crystal	space group	method	bulk modulus [GPa]	experiment
tetragonal Cu4Ag3	I4/mmm, No. 139	r2SCAN	128	-
triclinic AsTeSe2	P1, No. 1	r2SCAN+rVV10	9	-
tetragonal Sc4TiCo5	P4/mmm, No. 123	r2SCAN	111	-
tetragonal Cu3FeS4	I-42m, No. 121	r2SCAN	85	-
tetragonal Ca2CoSi2O7	P-42_1m, No. 113	r2SCAN+U	97	-
tetragonal ZrGeO4	I4_1/a, No. 88	r2SCAN	228	bulk modulus 238 GPa (high-pressure angle-dispersive powder X-ray diffraction)
monoclinic Mg3SeS2	Cc, No. 9	r2SCAN+rVV10	57	-
tetragonal Y2Ni2In	P4/mbm, No. 127	r2SCAN	87	-
trigonal MgNiSb2	P-3m1, No. 164	r2SCAN	72	-
Ti3Al3C5	P63/mmc	r2SCAN	213	-
spinel CdCr2O4	Fd-3m, No. 227	r2SCAN	186	-
Y6Al3O	Cmc21	r2SCAN+rVV10	60	-
monoclinic Sb3Se4	C2/m, No. 12	r2SCAN+D4	29	-
Hf3Nb3N	Fd-3m	r2SCAN	163	-
RaPt5Si12	C2/m	r2SCAN	142	-
monoclinic BaCu10P4	C2/m, No. 12	PBEsol	118	-
triclinic Ca16Mg7TiBi16	P1, No. 1	r2SCAN+rVV10	33	-
Sc2InSn3	I41/amd	r2SCAN	70	-
orthorhombic SrSi2O5	Cmce, No. 64	r2SCAN	138	-
cubic Au2ZnAl	Fm-3m, No. 225	r2SCAN	138	-
cubic BiRhTe	P2_13, No. 198	r2SCAN+rVV10	108	-
orthorhombic Fe3Ni3Pt2	Fmmm, No. 69	r2SCAN	211	-
tetragonal Ga4SnSb2Se	I-4, No. 82	r2SCAN	51	-
Sc2MgN	R-3m	r2SCAN	80	-
triclinic Li6V2O7	P-1, No. 2	r2SCAN+rVV10	113	-
rhombohedral ZnAlPS	R3m, No. 160	r2SCAN	83	-
CdCrO4	Cmcm	r2SCAN	59	-
tetragonal Ag2GaAlSe4	I-4, No. 82	r2SCAN+rVV10	60	-
monoclinic SrBiFeTiO6	P2_1, No. 4	r2SCAN+U	125	-
monoclinic NiWO4	P2/c, No. 13	r2SCAN+rVV10	182	bulk modulus 137 GPa (monoclinic wolframite, powder, high-pressure synchrotron XRD)
tetragonal Ba7Bi3O2	I4/mmm, No. 139	r2SCAN	35	-
monoclinic CeTi2O6	C2/m, No. 12	r2SCAN	156	-